| Crystal | Symmetry | Case | Method | Remark | Result | observed |
|---|---|---|---|---|---|---|
| Eu | Im-3m | - | vdW-DF3-opt2 | - | incompressibility 17 GPa | Eu (bcc, Im-3m): bulk modulus 8.3 GPa (300 K) |
| rock-salt ZrC | Fm-3m | - | PET-OMAD, Reuss's bound at 300 K, on a structure that the potential relaxed and DFT didn't | - | incompressibility 221 GPa | bulk modulus 206 GPa (298 K) |
| Ca3Al2Si3O12 | Ia-3d | - | SCAN | - | longitudinal elastic wave velocity 9.39 km/s; transverse sound velocity 5.49 km/s; Debye temperature 832 K | longitudinal speed of sound 9.33 km/s (from the bulk and shear moduli), transverse speed of sound 5.498 km/s (295 K, Voigt-Reuss-Hill average of measured elastic constants), Debye temperature 824 K (grossular garnet, 300 K) |
| YNiSi3 | Cmmm | - | HSEsol | - | lattice parameter along the a axis 3.885 Å; b lattice parameter 20.793 Å; c lattice constant 3.908 Å | a = 3.93, b = 21.021, c = 3.96 Å (single crystal, single-crystal X-ray diffraction, on the paper's own axes) |
| FeV2O4 | Fd-3m | - | vdW-DF3-opt2 | - | lattice parameter along the a axis 8.344 Å | a = 8.454 Å (cubic spinel, 298 K) |
| Mg3Cd | P63/mmc | - | GGA-PBE | - | volume per atom 21.9 Å^3/atom | - |
| gamma-CuI | F-43m | - | rev-vdW-DF2 | - | transverse optical phonon frequency at the Γ point 130 1/cm | zone-centre TO phonon 124 cm⁻¹ (zincblende) |
| hcp Tb | P63/mmc | - | revPBE+D3 | - | incompressibility 40 GPa | bulk modulus 38.7 GPa (CRC handbook value) |
| strontianite (SrCO3) | Pnma | - | B3LYP | - | lattice parameter along the a axis 6.172 Å; b lattice parameter 5.150 Å; c lattice constant 8.491 Å | a = 5.997, b = 5.09, c = 8.358 Å (diffraction, on the paper's own axes) |
| zinc blende BP | F-43m | - | r2SCAN+D3 | - | computed band gap 1.39 eV | band gap 2.0 eV (298 K) |
| Na2Ti3O7 | P21/m | - | r2SCAN+D3 | - | highest Γ-point phonon frequency including LO-TO splitting 966 1/cm | - |
| zinc blende CdS | F-43m | r²SCAN-relaxed geometry | RPA | - | incompressibility 65 GPa | CdS (greenockite, P63mc): bulk modulus 60.7 GPa (single crystal, 298 K, adiabatic, constant electric field) |
| sphalerite (ZnS) | - | - | vdW-DF-cx | - | shear modulus of a randomly oriented polycrystal 33.3 GPa; isotropic modulus of elasticity E 87.3 GPa; orientation-averaged Poisson's ratio 0.312; elastic constant C11 104 GPa; elastic constant C12 64.1 GPa; elastic constant C13 64.1 GPa | shear modulus 31.5 GPa (sphalerite, 298 K), Young's modulus 74.5 GPa (Cleartran), Poisson's ratio 0.32 (polycrystal, 293 K, multispectral grade), C11 104 GPa (cubic, single crystal), C12 65.3 GPa (zincblende, 300 K) |
| Pd3Si | Pnma | - | vdW-DF2 | - | volume per atom 16.4 Å^3/atom | - |
| B2 GdRh | - | - | r²SCAN | - | Gd spin moment 7.08 Bohr magnetons; Rh spin moment 0.35 Bohr magnetons | - |
| MnI2 | P-3m1 | - | MS2 | in its own antiferromagnetic order | magnetization M 0.00 μ_B/atom | - |
| Bi6Cu3S10I | Pnma | on the r2SCAN structure | GLLB-SC | - | computed band gap 1.68 eV | - |
| Pb3BiV3O12 | Cc | - | revTPSS | - | volume per atom 16.6 Å^3/atom | - |
| Ba2YCu4O8 | Cmmm | - | r2SCAN+D3 | - | formation energy -1.92 eV/atom | - |
| Na2ZnGe2Se6 | I4/mcm | lattice parameters and atomic positions from r2SCAN+rVV10 | HISS | - | computed minimum direct energy gap 2.76 eV | - |
| Ba3V2O8 | R-3m | - | r2SCAN+rVV10 | the highest of several in any direction | νLO(Γ) 938 1/cm | - |
| AlV4S8 | F-43m | - | GGA-PBE | - | lattice parameter along the a axis 9.686 Å | a = 9.688 Å (single crystal, single-crystal X-ray diffraction) |
| rhombohedral TiF3 | - | - | r2SCAN+U | - | volume per atom 13.8 Å^3/atom | volume 14.53 Å³/atom (diffraction) |
| CuFeSe2 | P-42m | - | HSE | - | volume per atom 22.9 Å^3/atom | CuFeSe2 (P-42c): volume 21.12 Å³/atom (diffraction) |
| rock salt KBr | - | - | B3LYP | - | elastic constant C33 29.7 GPa; elastic constant C44 5.7 GPa; elastic constant C66 5.7 GPa | C44 5.11 GPa (3 K, ultrasonic pulse-echo overlap) |
| cubic Lu2O3 | - | - | r²SCAN | - | formation energy -3.84 eV/atom | formation enthalpy -1878 kJ/mol (powder, 298 K, combustion calorimetry) |
| tetragonal KN3 | I4/mcm | - | r2SCAN0 | - | electronic part of the relative permittivity (εel) 2.41 | electronic permittivity 2.3 |
| AsI3 | R-3 | - | GGA-PBE | it relaxed far from the starting structure | volume per atom 44.1 Å^3/atom | volume 40.19 Å³/atom (diffraction) |
| HT-LiCoO2 | - | - | rVV10 | - | formation energy -1.68 eV/atom | formation enthalpy -679.6 kJ/mol, or -1.761 eV/atom (powder, 300 K) |
| schreibersite (Fe3P) | - | - | r2SCAN+D4 | - | incompressibility 179 GPa | bulk modulus 162.1 GPa (single crystal, 300 K, single-crystal XRD in a diamond anvil cell with neon) |
| CsTa3O6(SeO3)2 | P-3m1 | - | GGA-PBEsol | - | lattice parameter along the a axis 5.544 Å; c lattice constant 10.671 Å | a = 5.515, c = 10.571 Å (293 K, diffraction) |
| L12 NbRh3 | - | - | revPBE+D3 | - | shear modulus of a randomly oriented polycrystal 173 GPa; isotropic modulus of elasticity E 432 GPa; orientation-averaged Poisson's ratio 0.247; elastic constant C11 452 GPa; elastic constant C12 200 GPa; elastic constant C13 200 GPa | - |